First-principles data

Compound & Space group & Theory & Result & experiment \\
\hline
In2Ge3N4 & P21/m & r2SCAN & volume per atom 16.1 Å³/atom & - \\
W4Ge3 & C2/m & r2SCAN & volume per atom 19.0 Å³/atom & - \\
Ni3Fe5AlCr3O15N & Cm & r2SCAN & largest atomic magnetic moment 3.71 μB; net magnetization 0.00 T; min(E_non-FM) − EFM -232 meV per magnetic atom & - \\
Fe2Pd2Pt & I4/mmm & r2SCAN & ρ 12.28 g/cm^3; decomposition energy (negative if stable) 2 meV per atom; cohesive energy per atom 4.86 eV per atom; total DOS at the Fermi energy 0.58 per eV per atom & - \\
Pr4Mn8GeSi3C4 & Pmm2 & r2SCAN & ρ 6.31 g/cm^3; decomposition energy (negative if stable) 22 meV per atom; total DOS at the Fermi energy 0.32 per eV per atom & - \\
Mg2VO4 & Cm & r2SCAN, harmonic & lowest optical phonon frequency ω_opt(Γ) in r2SCAN (< 0 if imaginary) 103 cm^-1; maximum Γ-point phonon frequency ω_max (r²SCAN, no non-analytic term correction) 1088 cm^-1; r2SCAN frequency of the softest cell-doubling mode (imaginary shown as negative) 35 cm^-1; largest-magnitude imaginary frequency in the r2SCAN phonon spectrum (shown as negative, 0 if none) 0 cm^-1; highest r2SCAN phonon frequency 1088 cm^-1; ⟨ωph⟩ (r2SCAN) 398 cm^-1 & - \\
BaGa4O7 & Pm & r2SCAN & heat of formation -2.28 eV per atom & - \\
ScAl3O6 & R-3c & a learned potential, on a structure that the potential relaxed and DFT didn't & mean atomic volume of the structure optimised with a machine-learned potential and not with DFT 9.22 Å³/atom; formation energy from a machine-learning potential on its own relaxed structure without DFT relaxation -3.525 eV per atom; MLIP energy above competing phases (MLIP-relaxed structure, no DFT relaxation) 88 meV per atom & - \\
C3O6 & P4_12_12 & optB86b-vdW & volume per atom 12.4 Å³/atom & C3O6 (Pa-3): volume = 14.82 Å³/atom (150 K, diffraction) \\
ScZrNi2 & Fm-3m & PBEsol & magnetization M 0.00 μB/atom & - \\
Na2BaMgI6 & P2_1 & diffusion Monte Carlo on cohesion (with LDA's fixed nodes, against r2SCAN) & cohesive energy correction ΔE_coh from diffusion quantum Monte Carlo 0.05 eV per atom & - \\
Sr2Ag2O3 & Fdd2 & r2SCAN & magnetization M 0.00 μB/atom & - \\